phonons alone in PBEsol, at 300 K run on ScRh2Al [Fm-3m, cubic] finished: electron mean free path at 300 K = 55.0 nm
DFT (r2SCAN) run on zinc-blende CoO finished: average volume per atom = 11.4 Å3/atom [measured: CoO (Fm-3m): volume = 9.71 Å³/atom (diffraction)]
strained cells' stresses (r²SCAN+rVV10) run on chalcopyrite ZnSiN2, temperature: 300, carriers: electrons, doping: 19 finished: AMSET input longitudinal modulus = 391 GPa
hybrid DFT (HSE06) run on Mg2PtO4 [Imma] finished: theoretical Eg (direct) = 2.90 eV